First-principles data

When Ag₄LiZn₃ [Im3̄m] is calculated with r2SCAN meta-GGA (remark: doubtful), the energy of mixing from AgZn and AgLi in the Pm-3m structure is -33.36 meV/atom.
Experiment gives SiO2 (P6322) a = 5.01 Å (β-tridymite (intermediate)). Experiment gives SiO2 (amorphous, fused quartz fiber) a density of 2.2 g/cm³. When SiO2 [P6322] is calculated with DFT (PBE), the lattice constant a is 5.099 Å, the lattice constant c is 8.680 Å, the density is 2.042 g/cm³, the mean distance to the nearest neighbour is 1.630 Å and the mean distance from Si to its 4 nearest neighbours is 1.632 Å.
In experiments on LiAg2Sn (Fm-3m), the volume is 17.90 Å³/atom (293 K, diffraction). When Heusler LiAg₂Sn [Fm3̄m] is calculated with PET-MAD-S 1.6 (machine-learned potential), the volume is 18.1 Å³/atom.
In experiments on Sb2Se3 (orthorhombic, Pbnm setting, Pnma), the ionisation energy is 5.13 eV ((100) face, XPS valence band edge and secondary electron cut-off). When a two-dimensional (2D) nanosheet of Sb₂Se₃ [Pnma] (1 layer) is calculated with PBEsol+D3, the ionization energy is 5.21 eV.